{"formula": "CdHg5SSe5", "sg": "P3m1", "xc": "PET-MAD-S 1.6 (machine-learned potential)", "remark": "without LO-TO splitting", "ω_max(Γ) [1/cm]": 247}
{"formula": "MnNiSeS", "sg": "Pmm2", "xc": "rSCAN", "average DOS within approximately ±0.2 eV of the Fermi level [states/eV per atom]": 0.485, "mean Fermi speed [10⁵ m/s]": 3.367}
{"formula": "Be2GeSiAs4", "sg": "Fmm2", "xc": "r2SCAN", "relative energy vs. I-4 ordering [meV/atom]": 4.094}
{"formula": "LiLuNiGe", "sg": "F-43m", "xc": "r2SCAN", "formation energy from the elements [eV/atom]": -0.6}
{"formula": "Ca3Au2AgAl3", "sg": "P-62m", "xc": "PBEsol", "V/N [Å3/atom]": 21}
{"formula": "In2GaAlSb2As2", "sg": "Cm", "case": "+1.6% uniaxial strain along [001]", "xc": "PET-OMat-S+D3(BJ) (machine-learned potential)", "V/N [Å3/atom]": 29}
{"formula": "TiMn2Fe5", "sg": "I4/mmm", "case": "(001) biaxial strain, ε∥ = +3%, ε⊥ = 0", "xc": "r2SCAN", "remark": "doubtful", "average DOS within approximately ±0.2 eV of the Fermi level [states/eV per atom]": 0.798, "spin polarization P close to the Fermi level [%]": -55.72, "largest atomic spin magnetic moment [μB]": 3.723, "strain energy Es [meV/atom]": 18.36, "average in-plane stress (tensile positive) [GPa]": 6.927}
{"formula": "CrWFe10", "sg": "Cm", "xc": "PBEsol", "calculated energy band gap [eV]": 0.0}
{"formula": "KH2PO3S", "sg": "Cm", "case": "under biaxial strain of +3% in the (001) plane", "xc": "HSE06@PBE", "calculated minimum direct energy gap [eV]": 5.854}
{"formula": "C22H18N2O2S4", "sg": "P2_1/c", "case": "at 2 gigapascals", "observed": "C22H18N2O2S4 (P21/c) at ambient pressure: volume 11.51 Å³/atom (298 K, diffraction)", "xc": "rVV10", "V/N [Å3/atom]": 10}
{"formula": "HfTi2C", "sg": "Cmmm", "xc": "AM05", "average DOS within approximately ±0.2 eV of the Fermi level [states/eV per atom]": 0.791, "mean Fermi speed [10⁵ m/s]": 2.850}
{"formula": "CoNiPt2", "sg": "P-6m2", "xc": "EAM (force field)", "elastic modulus C44 [GPa]": 54.02, "νH": 0.387, "polycrystalline P-wave velocity [km s⁻¹]": 4.275, "vt (polycrystal) [km s⁻¹]": 1.836, "elastic Debye temperature θD [K]": 265.4}
{"formula": "Kr", "sg": "Fm-3m", "case": "under biaxial strain of +1% in the (111) plane", "observed": "unstrained Kr (solid): band gap 11.6 eV (between occupied and unoccupied single-particle bands)", "xc": "DD-RSH-CAM", "calculated energy band gap [eV]": 12.6}
{"formula": "Sr2MgNbO6", "sg": "C2/m", "case": "under biaxial strain of -1.5% in the (001) plane", "xc": "PBEsol", "V/N [Å3/atom]": 12}
{"formula": "TiRu5Al4", "sg": "P4/mmm", "case": "at 10 GPa", "xc": "HSEsol", "average DOS within approximately ±0.2 eV of the Fermi level [states/eV per atom]": 0.427}
{"formula": "Ni2CoAl4", "sg": "P4/mmm", "xc": "MS1", "magnetic moment per atom [μ_B/atom]": 0.2}
{"formula": "SrPd2Si2", "sg": "P4/nmm", "case": "applied [001]–[110] shear of +2.25%", "xc": "r²SCAN+D3(BJ)-ATM", "average DOS within approximately ±0.2 eV of the Fermi level [states/eV per atom]": 0.425, "strain energy Es [meV/atom]": 1.711, "shear stress [GPa]": 1.341}
{"formula": "Pd4Au2Ag3", "sg": "C2/m", "xc": "PBEsol", "formation energy from the elements [eV/atom]": -0.1}
{"formula": "monoclinic Nb12O29", "case": "(100) biaxial strain, ε∥ = +1.6%, ε⊥ = 0", "xc": "SevenNet-l3i5 (machine-learned potential)", "strain energy Es [meV/atom]": 7.781, "average in-plane stress (tensile positive) [GPa]": 5.121}
{"formula": "Sr4Hg5La", "sg": "P4/mmm", "xc": "MACE-MPA-0 (machine-learned potential)", "elastic modulus C44 [GPa]": 19.84, "νH": 0.260, "polycrystalline P-wave velocity [km s⁻¹]": 2.651, "vt (polycrystal) [km s⁻¹]": 1.511, "elastic Debye temperature θD [K]": 157.2}
{"formula": "InTe2", "sg": "Cmcm", "xc": "PET-OMAD-S (machine-learned potential)", "remark": "doubtful: it includes the strain energy of another functional's geometry", "formation energy from the elements [eV/atom]": -0.2}
{"formula": "In2CS", "sg": "I-42d", "xc": "r2SCAN", "elastic modulus C13 [GPa]": 70.39, "elastic modulus C33 [GPa]": 116.8, "elastic modulus C44 [GPa]": 56.41, "νH": 0.301, "polycrystalline P-wave velocity [km s⁻¹]": 5.052, "vt (polycrystal) [km s⁻¹]": 2.695}
{"formula": "δ-MoN", "sg": "P63mc", "case": "at 10 GPa", "observed": "MoN (hexagonal) at ambient pressure: density 9.2 g/cm³ (298 K); MoN (hexagonal, P63mc) at ambient pressure: a = 5.725, c = 5.608 Å (superstructure cell with doubled axes)", "xc": "r2SCAN", "a-axis lattice constant [Å]": 5.685, "unit-cell parameter c [Å]": 5.613, "calculated density [g/cm3]": 9.300, "mean NN distance [Å]": 2.131, "smallest first-neighbour distance of molybdenum [Å]": 2.118, "maximum first-shell Mo–neighbour separation r_max [Å]": 2.201}
{"formula": "ordered Ta2In0.5Ga0.5", "sg": "C2/m", "case": "(001) biaxial strain, ε∥ = +2%, ε⊥ = 0", "xc": "PBEsol", "calculated energy band gap [eV]": 0.0}
{"formula": "GaAlO3", "sg": "Pnma", "case": "constrained to the ScAlO3 lattice", "xc": "r2SCAN", "median optical transition energy [eV]": 10.56}
{"formula": "BaCa2Sn", "sg": "Cmcm", "xc": "HISS", "lowest zone-centre optic mode frequency (negative when imaginary) [1/cm]": 50.93}
{"formula": "ZrSnS2Se2", "sg": "P-3m1", "xc": "PET-OMat-S+D3(BJ) (machine-learned potential)", "V/N [Å3/atom]": 24}
{"formula": "V4AlB5", "sg": "Amm2", "case": "at 1.5 gigapascals", "xc": "PET-OMAD-S (machine-learned potential)", "V/N [Å3/atom]": 9}
{"formula": "Cu3In2Ag", "sg": "Amm2", "xc": "vdW-DF-C09", "average DOS within approximately ±0.2 eV of the Fermi level [states/eV per atom]": 0.248}
{"formula": "Nb8Ru3Zn", "sg": "P4/mmm", "xc": "MACE-MPA-0 (machine-learned potential)", "formation energy from the elements [eV/atom]": -0.1}
{"formula": "orthorhombic FeSi2", "case": "at 4 gigapascals", "observed": "FeSi2 (Cmce) at ambient pressure: volume 12.54 Å³/atom (diffraction)", "xc": "PET-OMAD-S (machine-learned potential)", "V/N [Å3/atom]": 12}
{"formula": "fcc Ar", "case": "at 1.5 gigapascals", "xc": "vdW-DF3-opt2", "remark": "doubtful", "directional harmonic mean hole mass ⟨1/mh*⟩⁻¹ [m0]": 1.810}